Calculations on ZrB₁₂ (space group Fm3̄m) with DFT (PBEsol) yield a formation energy of -0.23 eV atom⁻¹.
Calculations on In₅P₃S₃ (space group Pmm2) with r²SCAN+rVV10 yield an average volume per atom of 26.2 Å³ per atom.
With r2SCAN meta-GGA, we obtain for a (0001) slab of Sc₄P₃Te (space group P6₃/mmc) a γ_surf of 1.00 J/m^2.
Calculations on Rb₄In₂Te₅ (space group P1̄) with r²SCAN+rVV10 yield a magnetization M of 0.00 μB per atom.
Calculations on a (21̄1̄3) slab of Co₄AlGe₃ (space group R3) with r2SCAN meta-GGA yield a γ_surf of 1.53 J/m^2.
Calculations on Nb₄O₅ (space group P4₂/nmc) with r²SCAN+rVV10 yield an average volume per atom of 11.8 Å³ per atom. Measurements on it find a volume of 11.83 Å³/atom (diffraction).
Calculations on InTe2 (space group Cmcm) with r²SCAN+rVV10 yield an energy cost of the most favourable interchange of two atoms of different species of 1.02 eV.
With r²SCAN+rVV10, we obtain for NaAlTe₃ (space group P2₁/c) a K0 of 15 GPa.